DFT results

Within LDA, BaS (P63/mmc) is found to have an average volume per atom of 30.7 A^3/atom. Experiment gives BaS (Fm-3m) a volume of 32.58 Å³/atom (diffraction). Within PBEsol, InB₃PBi₃ (Pmm2) is found to have a formation enthalpy of 0.55 eV per atom. Within HSE06, FeTlO3 (R-3) (+2.25% shear strain between [1-100] and [11-20]) is found to have a largest atomic spin magnetic moment of 2.873 Bohr magnetons. AgCuBr₆ (silver copper bromide) (R3̄) was studied in SevenNet-l3i5 (machine-learned potential) (remark: doubtful: it relaxed to a cell whose proportions differ from the given one's by over 8%), where its elastic constant C11 equals 15.68 GPa, its elastic constant C12 equals 12.63 GPa, its elastic constant C13 equals 12.88 GPa, its elastic constant C33 equals 22.92 GPa and its elastic constant C44 equals -13.06 GPa. HgCd4Se5 (I-4) was studied in PET-OMAD-S (machine-learned potential), where its minimum optical phonon frequency ω_min at the Γ point (imaginary modes negative) equals 34.46 cm-1. Within PET-OMat-S (machine-learned potential), Ti₅Al₂C₂N (R3̄m) is found to have a polycrystalline shear modulus in the Voigt-Reuss-Hill approximation of 114.0 GPa, a Young's modulus (Voigt–Reuss–Hill average) of 273.0 GPa, an elastic constant C11 of 301.1 GPa, an elastic constant C12 of 75.45 GPa, an elastic constant C13 of 74.69 GPa and an elastic constant C33 of 300.1 GPa. Ba2CaNAs (P4/mmm) was studied in PBEsol, where its formation enthalpy equals -0.86 eV per atom. Within SevenNet-0 (machine-learned potential), La₂Li₂HfZrPt₄ (C222) is found to have a formation enthalpy of -0.82 eV per atom. MnFe₅CoGe (manganese iron cobalt germanide) (P2/m) (+3% biaxial strain in the (100) plane, other dimensions held) was studied in r2SCAN (remark: doubtful: the average over energy may be far from the value at the Fermi level itself, and can even change the other way), where its density of states within about 0.4 eV of the Fermi energy equals 0.667 states/eV per atom. Within MACE-MPA-0 (machine-learned potential), FeIr2Al4 (P42/mmc) is found to have a formation enthalpy of -0.67 eV per atom. Within PBEsol, CsIF₂ (R3̄m) (remark: without LO-TO splitting) is found to have a highest Γ-point phonon frequency of 440 cm-1. Within HSE06, Ba3In2O6 (I4/mmm) (-2.4% biaxial strain in the (001) plane, other dimensions held) is found to have a theoretical direct gap Eg,dir of 3.122 eV and a median energy of optical excitations of 9.790 eV. Within PET-MAD-S 1.6 (machine-learned potential), ilmenite-type ZnSnO₃ is found to have an elastic constant C44 of 35.77 GPa, a polycrystalline Poisson's ratio ν (Hill average) of 0.358, a longitudinal sound velocity vl (polycrystalline) of 5.972 km/s, an aggregate shear-wave velocity VS of 2.810 km/s and a Debye temperature derived from elastic moduli of 418.4 K. Within PBEsol, Pb2Cd2S3Se (Pmm2) is found to have an Im(ñ) at 193 nm of 1.853. In₂HfBr₂I₄ (C2/m) (+3% biaxial strain in the (100) plane) was studied in HSE06, where its effective mass of electrons equals 1.05 mₑ. Within PET-MAD-S 1.6 (machine-learned potential), intermetallic Ta₈Pt (I4/mmm) (remark: without LO-TO splitting) is found to have a highest Γ-point phonon frequency of 163 cm-1.